MS2 run on orthorhombic PtSb4 (Ccce, #68), lattice fixed to that of PtPb4 finished: N(E) within ~0.2 eV of EF = 0.597 states/eV per atom
r2SCAN meta-GGA run on C54-TiSi2, +3% equibiaxial strain in (010), other strain components zero finished: N(E) within ~0.2 eV of EF = 0.366 states/eV per atom, energy relative to the unstrained structure = 33.81 meV/atom, average in-plane stress (tensile positive) = 11.92 GPa
DFT (PBEsol) run on rhombohedral In2Sc2YN5 (R3m, #160), ε_[11-20] = +1.5%, uniaxial finished: average volume per atom = 12.4 A^3/atom
r2SCAN meta-GGA run on hexagonal NiCu (P-6m2, #187), 7.5 GPa finished: mean Fermi velocity ⟨vF⟩ = 3.770 10⁵ m/s
revPBE run on cubic TaCu (Pm-3m, #221) finished: E_form = 0.20 eV/atom
DFT (PBEsol) run on monoclinic ordered NbAs0.25P0.75 (C2, #5) (remark: doubtful: it includes the strain energy of another functional's geometry) finished: E_form = -1.00 eV/atom
PET-OMat-S (machine-learned potential) run on CoNi2Al3 (P2/m) finished: average volume per atom = 11.9 A^3/atom
PET-OMat-S (machine-learned potential) run on tetragonal Al2YLaO6 (I-42m, #121), biaxial ε∥ = -3%, (001) plane finished: average volume per atom = 10.4 A^3/atom
PW91 run on orthorhombic NiCu2O4 (Imma, #74), -1.5% equibiaxial strain in (001), other strain components zero finished: theoretical energy gap = 0.00 eV
r2SCAN meta-GGA run on β-VAg3O4 finished: theoretical energy gap = 0.86 eV
r2SCAN meta-GGA run on rhombohedral ScYO3 (R-3c, #167) finished: average volume per atom = 12.5 A^3/atom
SCAN run on trigonal Ge3C (P3m1, #156) finished: average volume per atom = 17.3 A^3/atom
HSE03 run on trigonal Ge3P4 (P31c, #159) finished: theoretical minimum direct energy gap = 0.491 eV
GW (G0W0@PBE) run on cubic ordered Si0.875Ge0.125 (P-43m, #215) finished: theoretical minimum direct energy gap = 0.917 eV
DFT (PBEsol) run on chalcopyrite AlCuSe2 finished: average volume per atom = 21.3 A^3/atom; vs measured: volume 21.54 Å³/atom (diffraction)
DFT-LDA run on orthorhombic ordered HgS0.5Se0.5 (Amm2, #38), lattice fixed to that of Pb2SSe finished: mean Fermi velocity ⟨vF⟩ = 2.780 10⁵ m/s